Cs₃BrI₂ (space group P4/mmm, No. 123), biaxially strained by +1.5% in the (001) plane by PBEsol => theoretical band gap 3.77 eV
Mo5B2Si (space group I4/mcm), +1.2% biaxial strain in the (001) plane by PBEsol => volume 12.5 Å³/atom [measured: unstrained Mo5B2Si (I4/mcm): volume = 12.47 Å³/atom (diffraction)]
indium aluminum nitride (In₂AlN₃) (space group P3m1, No. 156) by SevenNet-l3i5+D3(BJ) (machine-learned potential) => bulk modulus 144 GPa
indium telluride (InTe), 2D sheet, in the InSe lattice by PBEsol => electron affinity 3.71 eV
NaYAsBr (space group R3m, No. 160) by PBE => volume 28.0 Å³/atom
lead germanide (PbGe₃) (space group P3m1, No. 156), in the SnGe₃ lattice by r2SCAN+SOC => density of states within about 0.2 eV of the Fermi level 0.127 states/eV per atom
intermetallic Mg₆AuAg (space group P4/mmm, No. 123) by EAM (force field) => elastic constant C44 32.98 GPa
Zn5SeTe4 (space group R3m) by LDA => electron effective mass 0.10 m_e
ScIn3B3 (space group R3m), +4.5% biaxial strain in the (0001) plane by revPBE => density of states within about 0.2 eV of the Fermi level 0.380 states/eV per atom
Al2SiO5 (space group C2/c) by PBEsol => bulk modulus 240 GPa [measured: Al2SiO5 (sillimanite, Pnma): bulk modulus = 171.4 GPa]
strontium ruthenium oxide (SrRuO₃) (space group Pnma, No. 62), biaxially strained by -1.2% in the (100) plane by TPSS => density of states within about 0.4 eV of the Fermi level 0.836 states/eV per atom
potassium lanthanum zirconium selenide (KLaZr₂Se₆) (space group P4/mmm, No. 123), under 4.5 GPa by PBEsol => change in volume -5.927 %